Simulation summary

formula & space group & system & experimental value & functional & remark & result \\
\hline
RuIr3O8 & #148 & - & - & rSCAN & doubtful & DOS within ~0.4 eV of EF 0.597 states/eV per atom \\
FeZn13 & #12 & -1% equibiaxial strain in (001) & - & DFT (LDA) & - & DOS within ~0.4 eV of EF 0.308 states/eV per atom; electron spin polarization in an energy window around EF -6.94 %; largest atomic spin magnetic moment 0.345 Bohr magnetons \\
TiMoN2 & Cc & +0.75% biaxial strain in the (100) plane & - & optB88-vdW & - & DOS within ~0.4 eV of EF 0.400 states/eV per atom \\
Mn3IrP & #115 & - & - & DFT-PBE & - & DOS within ~0.4 eV of EF 0.947 states/eV per atom; largest atomic spin magnetic moment 3.024 Bohr magnetons \\
WTe2 & Pmn21 & - & - & DFT-PBE & - & DOS within ~0.4 eV of EF 0.284 states/eV per atom \\
HfZr2N3 & #187 & +1% equibiaxial strain in (0001) & - & DFT-PBE & - & DOS within ~0.4 eV of EF 0.244 states/eV per atom \\
Ge & #139 & initial symmetry I4/mmm & - & DFT (r2SCAN) & - & DOS within ~0.4 eV of EF 0.432 states/eV per atom; relative energy (diamond lattice taken as zero) 548.9 meV atom⁻¹ \\
ordered Ta0.5Nb0.5WSe4 & #65 & - & - & DFT (LDA) & - & DOS within ~0.4 eV of EF 0.493 states/eV per atom \\
Fe2GeN4 & Fd-3m & - & - & optB88-vdW & - & DOS within ~0.4 eV of EF 0.534 states/eV per atom; electron spin polarization in an energy window around EF -56.48 %; largest atomic spin magnetic moment 1.716 Bohr magnetons \\
Sr2FeO3F & #129 & (001) biaxial strain, ε∥ = +1%, ε⊥ = 0 & - & DFT-PBE & doubtful & DOS within ~0.4 eV of EF 0.257 states/eV per atom; electron spin polarization in an energy window around EF -60.45 %; strain energy Es 1.170 meV atom⁻¹ \\
NbZrP & #62 & - & - & DFT-PBE & - & DOS within ~0.4 eV of EF 0.593 states/eV per atom \\
Al2NAs & #8 & at the lattice parameters of Ga2NAs & - & DFT-PBEsol & - & DOS within ~0.4 eV of EF 0.065 states/eV per atom \\
ordered Hf1.5Ti0.5AlC & #164 & +0.75% equibiaxial strain in (0001) & - & DFT (r2SCAN) & - & DOS within ~0.4 eV of EF 0.306 states/eV per atom; strain energy Es 1.922 meV atom⁻¹; mean in-plane stress σ∥ (positive = tensile) 2.546 GPa \\
NiMn2S4 & Fd-3m & - & - & WC & - & DOS within ~0.4 eV of EF 0.520 states/eV per atom; electron spin polarization in an energy window around EF -13.78 %; largest atomic spin magnetic moment 2.684 Bohr magnetons \\
HfMn3Fe3SiGe5 & #3 & -1.6% equibiaxial strain in (100) & - & AM05 & - & DOS within ~0.4 eV of EF 0.730 states/eV per atom; electron spin polarization in an energy window around EF -26.61 %; largest atomic spin magnetic moment 1.682 Bohr magnetons \\
TiVO4 & I41md & +2.25% biaxial strain in the (001) plane & - & DFT (r2SCAN) & - & DOS within ~0.4 eV of EF 0.284 states/eV per atom; electron spin polarization in an energy window around EF 99.02 %; largest atomic spin magnetic moment 1.023 Bohr magnetons \\
Mn2AgAl & #123 & non-spin-polarized & - & DFT-PBEsol & - & DOS within ~0.4 eV of EF 1.736 states/eV per atom; energy difference ΔE with respect to the ferromagnetically initialised state 493.5 meV per Mn atom \\
Sn5CdO6 & #25 & at the lattice parameters of Sn5ZnO6 & - & optB88-vdW & - & DOS within ~0.4 eV of EF 0.124 states/eV per atom \\
ZrNbRu2Si2 & #6 & +1% equibiaxial strain in (010) & - & DFT-PBEsol & - & DOS within ~0.4 eV of EF 0.665 states/eV per atom; strain energy Es 2.487 meV atom⁻¹; mean in-plane stress σ∥ (positive = tensile) 2.443 GPa \\
ThGa & #62 & uniaxially strained by -1.5% along [001] & - & DFT (r2SCAN) & - & DOS within ~0.4 eV of EF 0.830 states/eV per atom; strain energy Es 2.159 meV atom⁻¹; σ (uniaxial, tension positive) -1.790 GPa \\
Si11C & #8 & - & - & DFT-PBE & - & DOS within ~0.4 eV of EF 0.075 states/eV per atom \\
Co2ZnO3 & #12 & ferromagnetic (010) sheets with alternating magnetization & - & vdW-DF-cx & - & DOS within ~0.4 eV of EF 1.054 states/eV per atom; largest atomic spin magnetic moment 2.330 Bohr magnetons; ΔE vs. the FM-initialized calculation 84.10 meV per Co atom \\
Pt6CoNiSi8 & #8 & +1% equibiaxial strain in (001) & - & DFT-PBE & - & DOS within ~0.4 eV of EF 0.281 states/eV per atom; strain energy Es 2.646 meV atom⁻¹; mean in-plane stress σ∥ (positive = tensile) 2.795 GPa \\
ordered Zr0.5Ti0.5Ge & #59 & - & - & DFT-PBEsol & - & DOS within ~0.4 eV of EF 0.469 states/eV per atom \\
ordered Ta0.5Nb0.5C & #44 & - & - & DFT (LDA) & - & DOS within ~0.4 eV of EF 0.742 states/eV per atom \\
ReSeTe & Pm & - & - & optB88-vdW & - & DOS within ~0.4 eV of EF 0.501 states/eV per atom \\
RuTa3O8 & #65 & at the lattice parameters of RuIr3O8 & - & DFT-PBE & - & DOS within ~0.4 eV of EF 0.288 states/eV per atom \\
MoCoAl10 & #148 & - & - & DFT-PBEsol & - & DOS within ~0.4 eV of EF 0.484 states/eV per atom \\
α-Na2IrO3 & - & uniaxially strained by +1.2% along [010] & unstrained Na2IrO3 (C2/m): ordered moment 0.22 μB (single crystal, for Ir, single-crystal neutron diffraction) & DFT-PBEsol & - & DOS within ~0.4 eV of EF 0.480 states/eV per atom; electron spin polarization in an energy window around EF -37.74 %; largest atomic spin magnetic moment 0.436 Bohr magnetons; strain energy Es 0.666 meV atom⁻¹; σ (uniaxial, tension positive) 1.646 GPa \\
NbC & #186 & - & - & BLYP & - & DOS within ~0.4 eV of EF 0.542 states/eV per atom \\
IrV3O8 & #12 & - & - & DFT (r2SCAN) & - & DOS within ~0.4 eV of EF 0.363 states/eV per atom; electron spin polarization in an energy window around EF 87.23 %; largest atomic spin magnetic moment 0.751 Bohr magnetons \\
RuCo2NiSi8 & #12 & (100) biaxial strain, ε∥ = +2%, ε⊥ = 0 & - & DFT (r2SCAN) & - & DOS within ~0.4 eV of EF 0.356 states/eV per atom; strain energy Es 13.33 meV atom⁻¹; mean in-plane stress σ∥ (positive = tensile) 7.919 GPa \\